Computed values

Task: estimate the vdW-DF2 result for Al2NP (P3m1).
Answer: compression modulus 102 GPa

Task: estimate the PET-OMat-S (machine-learned potential) result for wurtz-stannite MgCu₂SiSe₄ (+6.75% shear deformation between [010] and [100]).
Answer: strain energy Es 6.813 meV atom⁻¹ and shearing stress (τ) 1.429 GPa

Q: What does GGA-PBEsol give for ordered Ga₀.₁₂₅Al₀.₈₇₅P (P3m1)?
A: The compression modulus is 87 GPa.

Experiment gives unstrained La2O3 (P-3m1) a static permittivity of 30 (approximate).
Q: What does r²SCAN give for A-type lanthana (-0.75% [1-100] uniaxial strain)?
A: The total (electronic + ionic) dielectric constant is 25.9.

Task: estimate the PET-MAD-S 1.6 (machine-learned potential) result for In₅AlSb₄As₂ (P3m1).
Answer: Hill shear modulus 22.38 GPa, Hill-averaged Young's modulus 58.12 GPa, C11 78.26 GPa, C12 33.85 GPa, C13 27.81 GPa and C33 98.20 GPa

Task: estimate the GGA-PBEsol result for Pd₂CuSn₄ (R-3m) (pressure: 4 GPa).
Answer: lowest optical-branch frequency at the BZ center (negative for an imaginary mode) 58.19 cm^-1

Task: estimate the GGA-PBEsol result for ordered Sn₀.₇₅Ge₀.₂₅O₂ (P-4m2).
Answer: average volume per atom 13.0 Å³ per atom

Q: What does r²SCAN+rVV10 give for Ca₄NPTe (Cmcm)?
A: The calculated minimum direct band gap is 1.305 eV.

Task: estimate the GGA-PBEsol result for IrCu3 (Pm-3m) (remark: without LO-TO splitting).
Answer: highest phonon wavenumber at q = 0 (without LO–TO splitting) 249 cm^-1

Task: estimate the HSE06 result for FrInSe₂ (R-3m).
Answer: electron band mass 0.14 m0

Q: What does optB86b-vdW give for HfAgCu (P4/nmm)?
A: The average volume per atom is 16.6 Å³ per atom.

Task: estimate the HISS result for InGeTe₂ (R-3m).
Answer: lowest optical-branch frequency at the BZ center (negative for an imaginary mode) -25.74 cm^-1

Task: estimate the HSE06 result for NaIrSe₂ (P-3m1).
Answer: calculated minimum direct band gap 1.971 eV

Task: estimate the r²SCAN result for ScRuCoP₂ (I-4m2).
Answer: cell length a 3.799 Å, c lattice constant 9.421 Å, ρ 6.521 g cm⁻³ and mean nearest-neighbour (NN) spacing 2.379 Å

Task: estimate the GGA-PBEsol result for IrRh₇ (Fm-3m).
Answer: DOS near EF (about ±0.2 eV) 1.259 states/eV per atom, Hill shear modulus 185.9 GPa, Hill-averaged Young's modulus 464.4 GPa, C11 495.0 GPa, C12 215.1 GPa and C44 224.8 GPa

Q: What does PET-OMat-S (machine-learned potential) give for NaLi₂AgSr₂S₄ (Cm)?
A: The transverse acoustic velocity vT in polycrystalline form is 2.625 km/s and the ΘD (elastic) is 308.6 K.

Task: estimate the r²SCAN result for Al₅Si (P-62m).
Answer: bulk resistivity at room temperature 5.2 μΩ-cm

Measurements on TaPt2 (Cmcm) at ambient pressure find a volume of 15.90 Å³/atom (diffraction).
Q: What does HSE06 give for TaPt2 (Immm) (at 12 GPa)?
A: The average volume per atom is 15.1 Å³ per atom.

Q: What does HSE03 give for MnCo₇ (Fm-3m) (remark: without LO-TO splitting)?
A: The highest phonon wavenumber at q = 0 (without LO–TO splitting) is 300 cm^-1.

Q: What does GGA-PBEsol give for dipotassium disulfide (Immm) (remark: doubtful: it relaxed to a cell whose proportions differ from the given one's by over 8%)?
A: The calculated minimum direct band gap is 1.793 eV.

Q: What does r²SCAN+D3(BJ) give for Pd₄CuGaP (P4/mmm)?
A: The average volume per atom is 14.1 Å³ per atom.

Task: estimate the GGA-PBEsol result for Pt₂AgCu₅ (P4/mmm).
Answer: DOS near EF (about ±0.2 eV) 0.411 states/eV per atom, Hill shear modulus 59.77 GPa, Hill-averaged Young's modulus 162.3 GPa, C11 248.7 GPa, C12 154.4 GPa and C13 172.7 GPa

Task: estimate the GGA-PBEsol result for TiAuIn₂ (P4/mmm).
Answer: DOS near EF (about ±0.2 eV) 0.557 states/eV per atom, ⟨vF⟩ 4.269 10⁵ m/s, Hill shear modulus 46.53 GPa, Hill-averaged Young's modulus 122.7 GPa, C11 162.7 GPa and C12 86.43 GPa

Q: What does r²SCAN+D3(BJ) give for Mo₃S₃Se₂Te (P3m1) (+0.8% [1-100] uniaxial strain)?
A: The mean transverse strain ε_trans is -0.200 %.

Q: What does HSE06 give for Sr₂CdAsSb (Cmc2₁) ((010) plane strained biaxially by +1.5%, remaining dimensions unchanged) (remark: without LO-TO splitting)?
A: The highest phonon wavenumber at q = 0 (without LO–TO splitting) is 159 cm^-1.

Q: What does r²SCAN give for ordered Sn₀.₂₅Si₀.₃₇₅Ge₀.₃₇₅ (Pm)?
A: The average volume per atom is 24.4 Å³ per atom.

Q: What does PET-OMAD-S (machine-learned potential) give for Nb₂Ta₄Mo₃ (P-3m1)?
A: The Hill shear modulus is 45.31 GPa, the Hill-averaged Young's modulus is 126.1 GPa, the C11 is 248.8 GPa, the C12 is 163.4 GPa, the C13 is 167.5 GPa and the C33 is 254.1 GPa.

Q: What does GW (G0W0@r²SCAN) give for BaAgI₂Br (C2)?
A: The calculated minimum direct band gap is 4.627 eV.

Task: estimate the BEEF-vdW result for NbWMo4 (P3m1).
Answer: average volume per atom 16.3 Å³ per atom

Q: What does r²SCAN give for LiTiRhPb (F-43m)?
A: The total (electronic + ionic) dielectric constant is 35.1.

Task: estimate the HSE06 result for RbLi₂YCl₆ (R-3) (+5.4% shear deformation between [0001] and [1-100]).
Answer: calculated energy band gap 6.74 eV

Task: estimate the HSE06 result for Sc₂GaN₃ (I4/mmm) ((001)-plane biaxial strain: +2%).
Answer: cell length a 3.196 Å, c lattice constant 12.94 Å, ρ 5.066 g cm⁻³, mean nearest-neighbour (NN) spacing 2.102 Å, smallest first-neighbour distance of gallium 2.101 Å and d_max from Ga to its first coordination shell 2.260 Å